Al₄CO₄ [#36]
functional: MACE-MPA-0+D3(BJ) (machine-learned potential)
enthalpy of formation: -2.4 eV atom⁻¹
lab value: formation enthalpy = -2303 kJ/mol, or -2.652 eV/atom (powder, 298.15 K, vapour pressure measurements)

Gd2In2Se5S [Cm]
functional: r2SCAN+D3(BJ)
hole effective mass (harmonic mean over directions): 0.449 m0
Voigt–Reuss–Hill shear modulus: 16.55 GPa
isotropic Young's modulus in the Voigt–Reuss–Hill (VRH) scheme: 42.96 GPa
largest single-site spin moment (m_max): 7.013 μB
Poisson's ratio (Voigt–Reuss–Hill average): 0.297

Ag₃PtCu₂Al₂ [#69]
functional: r2SCAN meta-GGA
mean density of states in a window of roughly ±0.4 eV centred on EF: 0.313 states/eV per atom
maximum zone-centre vibrational frequency of the computational cell: 272.8 cm⁻¹

Nb2CuCS2 [P3m1], -0.5% biaxial strain in the (11-20) plane
functional: DFT (PBEsol)
mean atomic volume: 14 Å3/atom

CsAuZnTe2 [Cmme]
functional: DFT (PBEsol)
direction-averaged optical dielectric constant: 6.992
directionally averaged long-wavelength refractive index: 2.644

K₃H₃BrCl₂I₃ [#1]
functional: r2SCAN meta-GGA
enthalpy of formation: -1.1 eV atom⁻¹

AgSbSn [Pmc21]
functional: HSE06 hybrid DFT
mean density of states in a window of roughly ±0.4 eV centred on EF: 0.343 states/eV per atom

Ge2N2O [Cmc21]
functional: r2SCAN+D3(BJ)-ATM
lowest optical phonon frequency at Γ (imaginary shown as negative): 143.6 cm⁻¹
direction-averaged optical dielectric constant: 3.845
directionally averaged long-wavelength refractive index: 1.961
lab value: Ge2N2O (phase not stated): refractive index = 1.8 (film, GeO2 layer nitrided by long ammonia anneal)

Sr₄SiGeO₈ [#22]
functional: r2SCAN meta-GGA
CBM effective mass: 0.42 m0

BaPtTeO₆ [#149]
functional: r2SCAN meta-GGA
remark: without LO-TO splitting
maximum zone-center phonon frequency (no LO-TO splitting): 668 cm⁻¹

NbCuB [#189]
functional: MACE-MPA-0 (machine-learned potential)
mean atomic volume: 11 Å3/atom

La6Sn2ON [Fm-3m]
functional: BEEF-vdW
enthalpy of formation: -1.3 eV atom⁻¹

RuCu₃Al₂ [#65]
functional: r2SCAN meta-GGA
enthalpy of formation: -0.2 eV atom⁻¹

Rb₂SnCd₂Te₄ [#12]
functional: EV93
theoretical direct band gap: 1.395 eV

Al₅N₂P₂As [#160]
functional: r2SCAN+rVV10
mean atomic volume: 16 Å3/atom

LiAgO [#216]
functional: MACE-MPA-0+D3(BJ) (machine-learned potential)
enthalpy of formation: -0.8 eV atom⁻¹

NbRh [#10]
functional: HSE06 hybrid DFT
mean density of states in a window of roughly ±0.2 eV centred on EF: 0.769 states/eV per atom

kesterite Cu2CdGeS4 [I-4]
functional: DFT (PBEsol)
CBM effective mass: 0.08 m0

Ba₂SrCa₇Zn₂ [#107], same cell size and shape as Ba₂SrCa₇Mg₂
functional: rev-vdW-DF2
mean density of states in a window of roughly ±0.4 eV centred on EF: 1.239 states/eV per atom

Au₄H₄SeS₃ [#8]
functional: r2SCAN+D3(BJ)
hole effective mass (harmonic mean over directions): 0.367 m0
Voigt–Reuss–Hill shear modulus: 5.04 GPa
isotropic Young's modulus in the Voigt–Reuss–Hill (VRH) scheme: 13.97 GPa
maximum zone-centre vibrational frequency of the computational cell: 2513 cm⁻¹
Poisson's ratio (Voigt–Reuss–Hill average): 0.387

BaMg₂S₃ [#164]
functional: r2SCAN meta-GGA
hole effective mass (harmonic mean over directions): 0.508 m0

MgZrIrIn [F-43m], +3% uniaxial strain along [110], other dimensions held
functional: MS2
theoretical direct band gap: 1.262 eV

Ruddlesden-Popper Ba2ZrO4 [I4/mmm]
functional: GLLB-SC
theoretical direct band gap: 6.064 eV

Ti2HgCl4 [C2/m]
functional: PET-OMAD-S+D3(BJ) (machine-learned potential)
enthalpy of formation: -1.3 eV atom⁻¹